Computed values

formula  symmetry  case  method  result  observed
CdGd2O4  I4/mmm  pressurized to 4 GPa  PBEsol  theoretical bandgap energy 0.00 eV  -
O2Sn  P6_222  -  PBE+D3(BJ)  energy per atom referenced to the R32 structure 7.22 meV per atom  -
Hf3N8Sn3  R-3m  -  PBE  cell volume per atom 13.6 Å³/atom  -
ordered Zr0.25Hf0.75O2  Cmmm  -  PBEsol  ΘD (elastic) 498.2 K  -
Cu2PbO2  C2/c  -  PBE  cell volume per atom 15.6 Å³/atom  volume = 15.08 Å³/atom (diffraction)
AsBrCd2  R-3m  -  LDA  ΘD (elastic) 190.2 K  -
Co5Y  P6/mmm  biaxial ε∥ = -1.5%, (0001) plane  vdW-DF-C09  mean density of states in a window of roughly ±0.2 eV centred on EF 1.629 states/eV per atom; spin polarization ratio near the Fermi energy -66.63 %; maximum atom-resolved spin moment 1.337 Bohr magnetons  unstrained Co5Y (CaCu5 type, P6/mmm): ordered moment = 1.74 μB (for Co, neutron diffraction)
Cd2S2SeZn  P3m1  -  MACE-MPA-0 (machine-learned potential)  GH 17.15 GPa; isotropic Young's modulus in the Voigt–Reuss–Hill (VRH) scheme 46.33 GPa; second-order elastic constant C11 79.83 GPa; second-order elastic constant C12 38.85 GPa; second-order elastic constant C13 33.78 GPa; second-order elastic constant C33 92.46 GPa  -